With HSE, we obtain for monoclinic MgRuGe₂O₆ (C2/m) an atomic volume of 11 Å3/atom.
In the lab, BaO (Fm-3m) shows a highest zone-centre phonon of 146 cm⁻¹ (infrared TO mode). Calculations on BaO (F-43m) with r²SCAN (remark: without LO-TO splitting) yield a highest phonon wavenumber at q = 0 (without LO–TO splitting) of 265 cm-1.
With PET-OMat-S+D3(BJ) (machine-learned potential), we obtain for orthorhombic yttrium scandium nitride (YScN₂) (Pmmn) ((001) plane strained biaxially by +0.75%) an E_strained − E_unstrained of 1.784 meV per atom and an average in-plane stress (σxx + σyy)/2 (tensile > 0) of 2.935 GPa.
With r²SCAN, we obtain for monoclinic Hg₄O₂TeS (Cm) (remark: doubtful: two programs disagree under PBEsol) a β (conventional cell) of 97.84 ° and a mean Te–neighbor distance (4 nearest neighbors) of 2.931 Å.
With HSE, we obtain for orthorhombic yttrium scandium gallium nitride (YSc₂GaN₄) (Pmm2) (at the lattice parameters of YIn₂GaN₄) a calculated bandgap energy of 3.5 eV.
With BEEF-vdW, we obtain for Zr3GeO8 (Pmmm) a hole eff. mass (directional harmonic avg.) of 2.251 m0, a G_VRH of 90.97 GPa, an E_VRH of 234.8 GPa, a Hill-averaged Poisson ratio of 0.290 and a longitudinal wave velocity of the polycrystalline aggregate of 7.639 km s⁻¹.
With MS-B86bl, we obtain for tetragonal CaNi₄SiP₂ (P4/mmm) a near-Fermi-level density of states (DOS, window half-width ≈ 0.2 eV) of 0.595 states/eV per atom.
With GGA-PBEsol, we obtain for tetragonal barium zirconium tin nitride (Ba₂ZrSnN₄) (I4̄) an atomic volume of 19 Å3/atom.
With GGA-PBEsol, we obtain for monoclinic scandium titanium oxide (Sc₄TiO₈) (C2/m) a minimum optical phonon frequency ω_min at the Γ point (imaginary modes negative) of -191.2 cm-1, an ε∞ (isotropic average) of 4.863 and a n∞ (orientational average) of 2.205.
Calculations on orthorhombic MgSiPAs (I2₁2₁2₁) with AM05 yield a minimum optical phonon frequency ω_min at the Γ point (imaginary modes negative) of 92.38 cm-1.
Calculations on trigonal gallium aluminum phosphide (Ga₂AlP₃) (P3m1) ((0001) plane strained biaxially by +2%) with r²SCAN yield a cell parameter a of 3.937 Å, a length of lattice vector c of 9.369 Å, a mass density of 3.425 g cm⁻³, an average nearest-neighbor distance of 2.367 Å, a min. Al–1NN distance of 2.367 Å and a longest Al bond length in the first coordination shell of 2.393 Å.
Calculations on monoclinic RbKTl₂Br₂Cl₂ (P2/m) with r2SCAN0 yield an enthalpy of mixing ΔH_mix from the P2/m end members RbKTl₂Cl₄ and RbKTl₂Br₄ of 11.09 meV per atom.
With PET-OMat-S (machine-learned potential), we obtain for monoclinic Au₅In intermetallic (C2/m) a bulk modulus B of 115 GPa.
With GGA-PBEsol, we obtain for tetragonal strontium copper tin silicide (SrCuSn₂Si) (I4mm) an E_f of -0.3 eV/atom.
With GGA-PBEsol, we obtain for tetragonal titanium germanide (Ti₂Ge) (I4/mmm) a near-Fermi-level density of states (DOS, window half-width ≈ 0.2 eV) of 0.680 states/eV per atom, an average Fermi velocity of 2.256 10⁵ m/s, a Drude ħω_p (rms average over x, y and z) of 2.584 eV, an intraband plasma frequency ωp (E ∥ ab) of 2.211 eV, a free-carrier plasma energy in the c direction of 3.201 eV and an orientationally averaged ρλ figure of merit of 21.68 10⁻¹⁶ Ω m².
With PET-MAD-S 1.6 (machine-learned potential), we obtain for tetragonal ordered In₀.₄Al₀.₆As (I4̄m2) (under an applied pressure of 4 GPa) an atomic volume of 24 Å3/atom.